formula  space group  system  functional  remark  result  experimental value
B-Ta₂O₅  C2/c, #15  -1.5% [100] uniaxial strain  hybrid DFT (HSE06)  -  average volume per atom 11.9 Å³/atom  unstrained Ta2O5 (Pmmm): volume = 12.73 Å³/atom (diffraction)
Cu₄STe₃  P4mm, #99  -  TPSS  doubtful: it includes the strain energy of another functional's geometry  ΔEf -0.02 eV atom⁻¹  -
Al3N2As  R32  -  DFT (LDA)  -  calculated Eg 1.63 eV  -
Cs₃ScF₆  Fm3̄m, #225  with the lattice vectors of Rb₃ScF₆  DD-PBE0  -  calculated Eg 10.97 eV  -
Cu₄HfZrSe₆  Pm, #6  -1.6% [010] uniaxial strain  r2SCAN+D3(BJ)  -  average volume per atom 21.2 Å³/atom  -
AuSi6F5  Cmcm  -  HSE06+D3(BJ)  -  absorption edge at α = 10 μm⁻¹ 1.386 eV; reflectivity at 589 nm 39.69 %; index of refraction n for 589 nm light 1.918; 589 nm extinction coefficient 2.051; index of refraction n for 193 nm light 1.995; 193 nm extinction coefficient 0.887  -
1T-TaTe₂  P3̄m1, #164  -  DFT (LDA)  doubtful: it includes the strain energy of another functional's geometry  ΔE relative to P63/mmc 14.00 meV per atom  -
HfZrNbSe₆  R3, #146  -  rev-vdW-DF2  -  D(E) averaged from about 0.2 eV below to about 0.2 eV above EF 0.469 states/eV per atom  -
Ti₂Rh₄Ni₂B  I4/mmm, #139  +1% [110] uniaxial strain  DFT (r2SCAN)  -  average volume per atom 12.6 Å³/atom  -
C₁₂H₂₈NiP₂Se₄  P2₁/c, #14  -  DD-RSH-CAM  -  calculated Eg 5.75 eV  -
stannite-type Cu₂ZnGeSe₄  -  +3% axial strain along [110] at fixed cross-section  PET-OMAD-S (machine-learned potential)  -  strain energy 6.258 meV per atom; uniaxial stress (tension positive) 3.094 GPa  -
HfMo₆P₄  P6̄m2, #187  at a pressure of 1.5 GPa  DFT (r2SCAN)  -  average volume per atom 14.6 Å³/atom  -
As₂WTe₃  P3̄m1, #164  with the lattice vectors of As₂SbTe₃  r2SCAN+rVV10  -  average nearest-neighbor distance ⟨dNN⟩ 2.807 Å; average distance from the W site to its 3 nearest neighbors 2.618 Å  -
YCrPt6  P4/mmm  -  DFT (LDA)  -  magnetic moment 0.29 μ_B/atom  -
CsGeI₂Br  Pmmm, #47  -  PET-MAD-S 1.6 (machine-learned potential)  without LO-TO splitting  ω_max(Γ) 128 cm-1  -
Ge₂SiC  R3̄m, #166  at a pressure of 2 GPa  MS0  -  D(E) averaged from about 0.2 eV below to about 0.2 eV above EF 0.160 states/eV per atom  -